Calculations on Rh2CuAl3 (P4/mmm, tetragonal) with r²SCAN yield a volume per atom of 13.1 Å³ per atom.
With LDA, we obtain for CSi3 (Pmn21, orthorhombic) a volume per atom of 14.0 Å³ per atom.
Calculations on Ga5Al2As4Sb3 (R3m) with r²SCAN yield a volume per atom of 25.4 Å³ per atom.
With optPBE-vdW, we obtain for SnHfGe2O7 (C2) a volume per atom of 14.1 Å³ per atom.
With SevenNet-l3i5 (machine-learned potential), we obtain for Zr3Sc3Ru2Pd4 (I4/mmm, tetragonal) (+0.8% isotropic strain within the (110) plane) a volume per atom of 18.2 Å³ per atom.
Calculations on Fr3CsPt2H4 (Amm2, orthorhombic) (-1.5% isotropic strain within the (100) plane) with r²SCAN-L yield a volume per atom of 26.7 Å³ per atom.
Calculations on Sr4BaS5 (I4/mmm) with WC yield a volume per atom of 28.0 Å³ per atom.
Calculations on Al5P2AsBi2 (I-4m2, tetragonal) with revTPSS yield a volume per atom of 25.1 Å³ per atom.
Calculations on BaCuZn3 (I4mm) with r²SCAN-L yield a volume per atom of 21.4 Å³ per atom.
With HSE, we obtain for Ag2NaAsSe4 (I-4, tetragonal) a volume per atom of 27.8 Å³ per atom.
Calculations on Ti3InAl2 (P4/mmm, tetragonal) with r²SCAN yield a volume per atom of 17.0 Å³ per atom.
Calculations on CdZrF6 (Fm-3m, cubic) (pressure: 16 GPa) with r²SCAN yield a volume per atom of 16.4 Å³ per atom.
Calculations on HfB (Cmcm, orthorhombic) with HSEsol+SOC yield a volume per atom of 12.7 Å³ per atom.
With MS0, we obtain for ordered NiGe0.5Si0.5 (Pmn21, orthorhombic) a volume per atom of 12.3 Å³ per atom.
Calculations on wolframite-type ScTaO4 (+0.75% isotropic strain within the (010) plane) with r²SCAN yield a volume per atom of 11.7 Å³ per atom.
Calculations on IrCuIn4 (P4/mmm, tetragonal) with BLYP yield a volume per atom of 23.6 Å³ per atom.
Calculations on B20 PtAl (+1.6% isotropic strain within the (111) plane) with GGA-PBEsol yield a volume per atom of 14.7 Å³ per atom.
With HSE03, we obtain for Cu2HfP2 (P-3m1, trigonal) a volume per atom of 15.5 Å³ per atom.
With r²SCANh, we obtain for GdSiO (C2/m, monoclinic) (uniaxially strained by +2% along [11-20]) a volume per atom of 18.0 Å³ per atom.
Calculations on Ni2In3 (P-3m1, trigonal) with MACE-MPA-0 (machine-learned potential) yield a volume per atom of 18.3 Å³ per atom. As measured, it has a volume of 17.65 Å³/atom (diffraction).
Calculations on ordered HfGe0.5Si0.5O4 (C2/m, monoclinic) with GGA-PBEsol yield a volume per atom of 10.6 Å³ per atom.
Calculations on IrGe2 (Fm-3m, cubic) with GGA-PBEsol yield a volume per atom of 17.2 Å³ per atom.
Calculations on Ta8AlGaGe2 (P422) with GGA-PBEsol yield a volume per atom of 16.5 Å³ per atom.
With PET-OMat-S (machine-learned potential), we obtain for β-ZrMo2O8 a volume per atom of 13.5 Å³ per atom. Experimentally, ZrMo2O8 (C2/c) has a volume of 13.00 Å³/atom (diffraction).